When a (110) film of TaNi2Al (about 13 Å thick, with Co for the outermost Ni) is calculated with r²SCAN, the calculated band gap is 0.00 eV.

We ran PBEsol on the (11-20) surface plane of Sc4Pt2AgZn (space group R-3m) (4.7 Å slab) and found that its density of states within about 0.2 eV of the Fermi level is 0.928 states/eV per atom.

When TiSi3O8 (space group Pmmm) is calculated with MS-B86bl, the calculated widest gap near the Fermi level is 1.434 eV and the calculated gap between filled and empty levels is 1.434 eV.

When Ta4GaTe4S4 (space group F-43m) is calculated with r2SCAN+SOC, the volume is 24.9 Å³ per atom.

We ran RPA@r2SCAN on ordered Si1.5Ge0.5C (space group Cmc2_1) and found that its formation energy is 0.02 eV per atom.

When Cu substituting for Sn in cubic BaSnO3 (space group Pm-3m) (1 in 7) is calculated with HSE06, the calculated gap between filled and empty levels is 0.000 eV, the net spin moment of the cell is 1 μB and the largest spin moment on one atom is 0.950 μB.

We ran r2SCAN+SOC on the (11-20) surface plane of Mg2Pd4AuBi (space group R-3m) (6.8 Å slab) (remark: doubtful: it includes the strain energy of another functional's geometry) and found that its surface energy is 0.95 J/m².

When Pt2AuAg3 (space group P-3m1) is calculated with r2SCAN-L, the density of states within about 0.4 eV of the Fermi level is 0.381 states/eV per atom.

When a neutral In-on-Ga antisite (site 4 of 5) in InGa5Al2P8 (space group Pm) (32-atom cell) is calculated with M06-SX, the calculated widest gap near the Fermi level is 2.137 eV and the calculated gap between filled and empty levels is 2.137 eV.

We ran LDA on Zr3VS8 (space group R-3m) and found that its magnetic moment is 0.08 μB per atom.

We ran PET-OMat-S+D3(BJ) (machine-learned potential) on HfZr3Pd4Ge4 (space group Pm) and found that its volume is 16.7 Å³ per atom.

When the (1 1 0) surface plane of TiCo2Al3 (space group P4/mmm) (4.0 Å slab) is calculated with HSE06 (remark: doubtful), the work function is 4.35 eV.

We ran r²SCAN on a Ge-for-In substitution (Ge_In) (site 2 of 2) in Ca9In3O2 (space group P-3m1) (on 1 of 6 sublattice sites) and found that its lattice constant a is 6.958 Å, its lattice constant c is 8.492 Å, its mean distance from the doped site to its 12 nearest neighbours is 3.444 Å and its change in volume per atom is -1.851 %.

We ran MS2 on a Pd-for-Nb substitution (Pd_Nb) in D022 NbAl3 (on 1 of 9 sublattice sites) (remark: doubtful: it includes the strain energy of another functional's geometry) and found that its substitution energy is 0.72 eV.

We ran HSE06 on SnGe4Se4Te (space group Cm) and found that its calculated widest gap near the Fermi level is 0.389 eV and its calculated gap between filled and empty levels is 0.389 eV.

When the (11-20) surface of LaPdAuAg (space group R3m) (6.9 Å film) is calculated with r2SCAN+SOC, the work function is 3.82 eV.

When CoAl6 (space group P-1) is calculated with r²SCAN, the density of states within about 0.4 eV of the Fermi level is 0.388 states/eV per atom.

We ran HSEsol on Ba5Pd2Sn (space group Fmmm) (remark: doubtful) and found that its calculated gap between filled and empty levels is 0.073 eV.

When BaRh2Sn (space group P6_3/mmc) is calculated with PBEsol, the density of states within about 0.2 eV of the Fermi level is 0.675 states/eV per atom.

We ran SCAN on a neutral Ir monovacancy (V_Ir) in IrInO4 (space group I4_1md) (24-atom simulation cell) and found that its density of states within about 0.4 eV of the Fermi level is 0.516 states/eV per atom.

When a Hg-for-Zn substitution (Hg_Zn) in Mg3Sc2Au2Zn (space group P-4m2) (on 1 of 4 sublattice sites) is calculated with SevenNet-0 (machine-learned potential), the substitution energy is -0.04 eV.

When a Cd-for-In substitution (Cd_In) in ordered PdIn0.75Al0.25 (space group R3) (on 1 of 12 sublattice sites) is calculated with r2SCAN+SOC, the density of states within about 0.4 eV of the Fermi level is 0.333 states/eV per atom.

We ran r²SCAN on the (11-20) surface plane of hexagonal perovskite CsVCl3 (10.8 Å slab) (remark: not the ground state) and found that its surface energy is 0.20 J/m².

We ran PBEsol on GdInS2 (space group R-3m) and found that its largest spin moment on one atom is 6.771 μB.

We ran HSE03 on a Ta-for-Cu substitution (Ta_Cu) (site 2 of 2) in famatinite-type Cu3SbSe4 (on 1 of 12 sublattice sites) and found that its density of states within about 0.4 eV of the Fermi level is 0.269 states/eV per atom.

When a film, in (110) orientation, of Mn2Fe3Co2 (about 11 Å thick, orientation given in the ordered crystal's axes, with platinum in place of the outermost cobalt) is calculated with PBEsol (remark: doubtful: the cells may be in different spin or electronic states, so their differences needn't come from the stated change), the density of states within about 0.2 eV of the Fermi level is 1.218 states/eV per atom and the spin polarisation near the Fermi level is -11.71 %.

When Zr4NbCN4 (space group R-3m) is calculated with optPBE-vdW, the density of states within about 0.4 eV of the Fermi level is 0.331 states/eV per atom.

When BaMg2Au (space group Cmcm) is calculated with HSE06 (remark: doubtful: it includes the strain energy of another functional's geometry), the formation energy is -0.46 eV per atom.

We ran HSE06 on the (10-10) surface of Y4Zn3Al (space group R-3m) (7.2 Å film) and found that its work function is 3.31 eV.

We ran DD-r2SCANH on Ba3Y4O9 (space group R3) and found that its calculated widest gap near the Fermi level is 5.822 eV and its calculated gap between filled and empty levels is 5.822 eV. Experiment gives it a band gap of 5.59 eV (powder, diffuse reflectance).

When MgZnIn2Si2N6 (space group P1) is calculated with LDA, the energy of mixing from ZnInSiN3 and MgInSiN3 in the Cc structure is 1.478 meV/atom.

When a Cu-for-Se substitution (Cu_Se) (site 1 of 2) in epsilon-InSe (on 1 of 16 sublattice sites) is calculated with r²SCAN (remark: doubtful: the moment doesn't fit the electron count, so bands are partly filled on this k-mesh), the net spin moment of the cell is 0.778 μB and the largest spin moment on one atom is 0.093 μB.